Simulation summary

Calculations on AlPu<sub>3</sub> (No. 99) with r2SCAN-L yield an electronic density of states near the Fermi level (within about 0.4 eV) of 1.679 states/eV per atom and a largest on-site spin moment of 4.103 μB.
With r2SCAN, we obtain for ordered CdSe<sub>0.5</sub>Te<sub>0.5</sub> (No. 115) (+3% uniaxial strain along [100], other dimensions held) a CBM effective mass of 0.08 m_0.
Calculations on AuUCsTe<sub>3</sub> (No. 63) with PBEsol+SOC yield a magnetic moment per atom of 0.28 μB/atom.
Calculations on ZnAlMn<sub>2</sub> (No. 123) with r2SCAN yield a cell volume per atom of 13.6 Å^3/atom.
With r2SCAN, we obtain for CuMg<sub>3</sub>O<sub>4</sub> (No. 65) a magnetic moment per atom of 0.12 μB/atom.
With r2SCAN, we obtain for Fe<sub>3</sub>CrV<sub>8</sub> (No. 12) (remark: doubtful) a magnetic moment per atom of 0.13 μB/atom.
With MACE-MPA-0 (machine-learned potential), we obtain for RhIrTa<sub>6</sub> (No. 200) a G<sub>VRH</sub> of 91.61 GPa, a Hill-averaged Young's modulus of 249.6 GPa, a second-order elastic constant C<sub>11</sub> of 460.0 GPa, a second-order elastic constant C<sub>12</sub> of 223.4 GPa, a second-order elastic constant C<sub>44</sub> of 77.13 GPa and a VRH Poisson's ratio of 0.362.
Calculations on MoK<sub>3</sub>Te<sub>4</sub> (No. 217) with PBEsol yield an electronic density of states near the Fermi level (within about 0.2 eV) of 0.507 states/eV per atom, a spin polarization near the Fermi level of 64.47 % and a largest on-site spin moment of 0.686 μB.
With PBEsol, we obtain for ZnKRbS (No. 216) a lowest Γ-point phonon frequency excluding acoustic modes (imaginary reported as negative) of 62.60 cm-1.
Calculations on RhRuHf<sub>6</sub> (No. 139) with PET-OMat-S (machine-learned potential) yield a formation energy of -0.39 eV/atom.
Calculations on Bi<sub>2</sub>Sr<sub>4</sub>Se (No. 139) with MACE-MPA-0 (machine-learned potential) (remark: without LO-TO splitting) yield a highest phonon wavenumber at q = 0 (without LO–TO splitting) of 234 cm-1.
With MACE-MPA-0 (machine-learned potential), we obtain for SnAl<sub>2</sub>PtO<sub>6</sub> (No. 146) a lowest Γ-point phonon frequency excluding acoustic modes (imaginary reported as negative) of 77.64 cm-1.
Calculations on Na8Ba2Bi3Sb (Pm) with HSE06 yield a theoretical energy band gap of 0.81 eV.
Experimentally, GaCrSe3 (Pnma) has a volume of 23.41 Å³/atom (diffraction). Calculations on GaCrSe<sub>3</sub> (No. 11) (no spin) with rev-vdW-DF2 yield a cell volume per atom of 20.2 Å^3/atom.
Experimentally, Cr2O3 (R-3c) has a band gap of 3.4 eV. With HSE06, we obtain for chromic oxide (Cr<sub>2</sub>O<sub>3</sub>) (No. 71) (spins up-up-down) a theoretical energy band gap of 3.46 eV.
With N12, we obtain for Hg4Zn3Te7 (R3m) (R3m order with 29% unlike pairs) (remark: doubtful: it includes the strain energy of another functional's geometry) a formation energy of -0.24 eV/atom.